Benchmark for perovskite PbRuO3 (Pnma)

Bulk modulus
- lab: 189.8 GPa (orthorhombic perovskite Pbnm, powder, 300 K, synchrotron XRD in diamond anvil cell)
- calculated, DFT-r2SCAN: 192 GPa